DFT results

Bi₄GeTe₇ (P3̄m1, No. 164) by HSE06@PBE → calculated smallest direct gap 0.647 eV; vs lab value: band gap = 0.21 eV (powder, temperature dependence of resistivity in the intrinsic region)
Li₂NbO₆V (R3̄, No. 148), in the unit cell of Li₂TaNbO₆ by DFT (PBE) → calculated smallest direct gap 1.273 eV
Ga7BN8 (Pm) by DFT-LDA → calculated smallest direct gap 2.388 eV
silica (P3₁21, No. 152), under 9 GPa pressure by GW (G0W0 from PBE) → calculated smallest direct gap 9.482 eV; vs lab value: SiO2 (P42/mnm) at ambient pressure: optical gap = 8.75 eV (single crystal, 290 K, optical absorption threshold)
MgZn5O6 (P3m1) by PBE0@PBE → calculated smallest direct gap 3.410 eV
pyrochlore lanthanum dititanate, +1% biaxial strain parallel to (001) by HSE06 hybrid DFT → calculated smallest direct gap 4.356 eV; vs lab value: unstrained La2Ti2O7 (monoclinic perovskite, P21): band gap = 3.8 eV
BaTiO3 (Pm-3m), on the lattice of PbTiO3 by LDA (VWN) → calculated smallest direct gap 1.870 eV; vs lab value: unstrained BaTiO3 (Pm-3m): band gap = 3.41 eV (thermal gap from high-temperature equilibrium conductivity (above 600 C), conductivity minimum vs PO2)
CsBr (Fm-3m), on the lattice of CsCl by GLLB-SC → calculated smallest direct gap 8.557 eV; vs lab value: unstrained CsBr (Pm-3m): band gap = 7.3 eV
MgCl2 (P42/mnm) by HSE06@PBE → calculated smallest direct gap 5.948 eV; vs lab value: MgCl2 (R-3m): band gap = 9.2 eV
cubic rubidium sulfide by HSE06@PBE → calculated smallest direct gap 3.423 eV
Mo₃S₈W (P6̄m2, No. 187), -0.75% strain applied along the [112̄0] axis by HSE06@PBE → calculated smallest direct gap 2.300 eV
cubic aluminum fluoride, +2% biaxial strain parallel to (001) by HSE06@PBE → calculated smallest direct gap 10.55 eV; vs lab value: unstrained AlF3 (R-3c): band gap = 11.0 eV (approximate value)
calcite CaCO3 (R-3c) by optB88-vdW → calculated smallest direct gap 4.965 eV
GeSi2N4 (Cc) by GLLB-SC → calculated smallest direct gap 5.415 eV
TiGe (F-43m) by DFT (PBEsol) → calculated smallest direct gap 0.210 eV
Sn3S2Se4 (P3m1) by HSE06 hybrid DFT → calculated smallest direct gap 1.603 eV
Al₃N₄Y (Cmmm, No. 65), -1.5% biaxial strain parallel to (001) by GW (G0W0 from PBE) → calculated smallest direct gap 2.552 eV
Na5AgF6 (P2/m) by r2SCAN meta-GGA → calculated smallest direct gap 3.152 eV
monoclinic sodium hydroxide (P2₁/m, No. 11), +2.25% biaxial strain parallel to (010) by GW (G0W0 from PBE) → calculated smallest direct gap 5.714 eV
gallium(II) sulfide (R3̄m, No. 166) by PBE+D3(BJ) → calculated smallest direct gap 1.433 eV; vs lab value: GaS (3-layer polytype, R-3m): band gap = 2.55 eV (film, room-temperature photoluminescence)
rutile germanium dioxide (P4₂/mnm, No. 136), (001) plane strained biaxially by +1%, remaining dimensions unchanged by GW (G0W0 from PBEsol) → calculated smallest direct gap 3.392 eV; vs lab value: unstrained GeO2 (rutile, P42/mnm): band gap = 4.68 eV (10 K, optical absorption)
titanium dioxide-II (Pbcn, No. 60) by revPBE → calculated smallest direct gap 2.619 eV; vs lab value: TiO2 (anatase, I41/amd): smallest direct gap = 3.5 eV
rock-salt lead selenide (Fm3̄m, No. 225) by WC → calculated smallest direct gap 0.159 eV; vs lab value: smallest direct gap = 0.29 eV (rocksalt, 300 K, direct)
BGaIn₄P₆ (Cm, No. 8) by DFT (PBEsol) → calculated smallest direct gap 0.415 eV